Hg₃SeS₃ [P1̄, #2] by r2SCAN+rVV10 -> calculated electronic band gap 1.47 eV
LaTi₂PtAl₅ [I4mm, #107] by r²SCAN -> calculated electronic band gap 0.00 eV
UO3 [Pm-3m] by HSE06 -> calculated electronic band gap 3.24 eV [observed: band gap 2.17 eV (experimental value quoted from Idriss)]
Cs₂Rb₂BiH [Cmc2₁, #36] by HSE06 -> calculated electronic band gap 1.03 eV
Cr3TeBr7 [P3m1] by r2SCAN+rVV10 -> calculated electronic band gap 1.52 eV
NaCaBi [F4̄3m, #216], start: r²SCAN by GW (G0W0 from r2SCAN) -> calculated electronic band gap 2.09 eV
lithium fluoride (LiF) [P6₄22, #181] by HSE06 -> calculated electronic band gap 10.28 eV [observed: LiF (Fm-3m): band gap 13.7 eV (single crystal, direct)]
Ba₅H₂Se₃F₁₀ [P1, #1] by HSE06 -> calculated electronic band gap 2.27 eV
sodium tetratungstate (Na₂W₄O₁₃) [Cm, #8] by r2SCAN+rVV10 -> calculated electronic band gap 1.60 eV [observed: Na2W4O13 (P-1): band gap 3.1 eV]
Cs₂ZnBrCl₃ [P2₁/m, #11] by HSEsol -> calculated electronic band gap 5.75 eV
wurtz-stannite Li₂CdSnS₄ by r²SCAN -> calculated electronic band gap 2.47 eV [observed: optical gap 3.26 eV (diffuse-reflectance spectroscopy)]
LaTeBr [Pnma, #62] by HSE06 -> calculated electronic band gap 1.35 eV
Cs₃AgSe₂ [R3̄c, #167] by HSE06 -> calculated electronic band gap 2.72 eV
CsTbZnSe3 [Cmcm] by GW (G0W0 from r2SCAN) (remark: 4f levels left out) -> calculated electronic band gap 3.78 eV
CaLuAlO₄ [Aem2, #39] by r²SCAN -> calculated electronic band gap 5.10 eV
LiSr2Ir3 [R-3m], no spin by r²SCAN -> calculated electronic band gap 0.00 eV
ScNiB₂ [Pnma, #62] by GGA-PBE -> calculated electronic band gap 0.00 eV
orthorhombic CsSnBr3 [Pnma], start: r²SCAN by GW (G0W0 from r2SCAN) -> calculated electronic band gap 1.85 eV
RbMgAuSe₂ [Cmme, #67] by HSE06 -> calculated electronic band gap 3.00 eV
Cs4CrSiP4 [P2/m] by r2SCAN+rVV10 -> calculated electronic band gap 0.43 eV
gamma''-NbNi₃ [I4/mmm, #139], non-spin-polarized by r²SCAN -> calculated electronic band gap 0.00 eV
rhombohedral Bi2Se3 [R-3m] by HSE06 -> calculated electronic band gap 0.88 eV [observed: band gap 0.27 eV (tetradymite, 298 K)]
tin tungstate (SnWO₄) [P3₁21, #152] by GGA-PBE -> calculated electronic band gap 2.83 eV [observed: SnWO4 (β, cubic, P213): band gap 2.6 eV]
CrAsTe₃ [C2/m, #12] by r2SCAN+rVV10 -> calculated electronic band gap 0.43 eV